Experimentally, Zr2Se (Pnnm) has a volume of 19.98 Å³/atom (diffraction).
Q: What does r2SCAN give for Zr₂Se (Cmcm)?
A: The mean atomic volume is 22 Å³ per atom.